Simulation summary

When Ga3AlN4 (R3m) is calculated with DFT-HSE06, the computed smallest direct gap is 3.478 eV. Measurements on Ga3AlN4 (alloy, P63mc) find a band gap of 3.95 eV (film, 106 nm, 300 K, spectroscopic ellipsometry).

When SrRuIrGa$_{2}$ (I$\bar{4}$m2) is calculated with PET-OMat-S (machine-learned potential), the formation energy is -0.37 eV/atom.

We ran DFT-r2SCAN on MgTiN2 (R-3m) and found that its formation energy is -1.62 eV/atom.

We ran DFT (LDA) on VRuPdAu (Pmmm) and found that its density of states within about 0.2 eV of the Fermi level is 0.910 states/eV per atom, its mean Fermi velocity is 2.577 10⁵ m/s, its spin polarisation near the Fermi level is 47.07 % and its largest spin moment on one atom is 0.571 μB.